First-principles data

## AsGe2S2 (space group C2/m)
HSE06 results
calculated min. direct gap: 1.52 eV

## O4SnTi (space group C2/m)
HSE06 results
calculated min. direct gap: 4.87 eV

## AuBiO2 (space group P21/m)
HSE06 results
calculated min. direct gap: 2.45 eV

## B2BiFO4 (space group P32)
HSE06 results
calculated min. direct gap: 6.02 eV
calculated energy gap including spin-orbit interaction: 5.09 eV
ρ: 6.12 g/cc
energy relative to the most stable decomposition products: -21 meV atom⁻¹
lab value: band gap 4.43 eV (powder, 295 K, UV-Vis diffuse reflectance)

## TlSnF3 (space group R3c)
rev-vdW-DF2 results
calculated min. direct gap: 3.15 eV

## Ag3ClS (space group R3)
HSE06 results
calculated min. direct gap: 1.95 eV

## BaPb4S5 (space group R-3m)
r2SCAN+rVV10 results
calculated min. direct gap: 1.03 eV

## B3Ba2ClS6 (space group R32)
HSE06 results
calculated min. direct gap: 4.08 eV
ρ: 2.56 g/cc
energy relative to the most stable decomposition products: 22 meV atom⁻¹

## CsPS4Zn (space group P21)
HSE06 results
calculated min. direct gap: 3.21 eV

## CaCl6Pb2 (space group P-62m)
HSE06 results
calculated min. direct gap: 4.04 eV

## RbSiF5 (space group R32)
r2SCAN results
calculated min. direct gap: 8.31 eV

## Rb2AgScF6 (space group Fm-3m)
HSE06 results
calculated min. direct gap: 5.47 eV

## alpha-BiB3O6 (space group C2)
HSE06 results
calculated min. direct gap: 5.85 eV

## RbMoO3F (space group P1)
HSE06 results
calculated min. direct gap: 4.56 eV

## HgWO4 (space group P2/c)
r2SCAN results
calculated min. direct gap: 2.68 eV

## Ba3GeS4Se (space group R3m)
rev-vdW-DF2 results
calculated min. direct gap: 2.26 eV